Compound	Symmetry	System	Functional	Remark	Result	experimental value
rhombohedral Nb2AuC (11-20)	R3m	7.8 Å thin film	BLYP	-	workfunction 3.1 eV	-
hexagonal BaAu5	P6/mmm	-	r²SCAN	-	lattice constant a 4.676 angstrom; unit-cell parameter c 7.361 angstrom; density 13.37 g/cm³; average nearest-neighbor distance 2.895 angstrom; shortest interatomic distance d_min 2.700 angstrom	a = 5.69, c = 4.542 Å (diffraction)
BaGa	P63/mmc	neutral Ga-on-Ba antisite, 24-atom cell	r²SCAN	doubtful	electronic density of states near the Fermi level (within about 0.4 eV) 0.709 states/eV per atom	-
trigonal Ti2AgAl3 (11-20)	P3m1	8.7 Å thin film	HSE06	doubtful: it includes the strain energy of another functional's geometry	specific surface energy 1.4 J m⁻²	-
orthorhombic Ca2BiAsO6	Cmc21	-	OFR2	-	E_f -2.2 eV per atom	-
monoclinic CuIn5Se8	C2	neutral In-site vacancy (site 2 of 4), simulation box of 28 atoms	HSE06	doubtful: the moment doesn't fit the electron count, so bands are partly filled on this k-mesh	calculated widest gap in the density of states around EF 0.437 eV; calculated E_LUMO − E_HOMO 0.000 eV; total magnetic moment per cell 1.25 μB; maximum site-projected spin moment 0.339 μB	undoped CuIn5Se8 (phase not stated): optical gap = 1.32 eV (ordered vacancy compound)
tetragonal Hf2Zn (100)	I4/mmm	8.0 Å thin film	HSE06	-	electronic density of states near the Fermi level (within about 0.2 eV) 0.649 states/eV per atom	-
hexagonal Fe3Si (triiron silicide)	P63/mmc	In-for-Si substitution, 16.7% In-doped	vdW-DF-cx	-	electronic density of states near the Fermi level (within about 0.4 eV) 0.996 states/eV per atom; spin polarization ratio near the Fermi energy -16.88 %; total magnetic moment per cell 34.74 μB; maximum site-projected spin moment 1.972 μB	-
rhombohedral bismuth telluride	-	2D sheet, 2-layer stack	rev-vdW-DF2	-	electron effective mass 0.08 m_e	-
orthorhombic AgSnCrSe3 (010)	Cmcm	14.4 Å thin film	vdW-DF2	-	workfunction 4.9 eV	-
orthorhombic SrGaSb (110)	Pnma	8.3 Å thin film	HSE06	-	electronic density of states near the Fermi level (within about 0.2 eV) 0.130 states/eV per atom	-
monoclinic ordered WS1.5Te0.5	Cm	2D sheet, 3-layer stack	rVV10	doubtful	workfunction 5.8 eV	-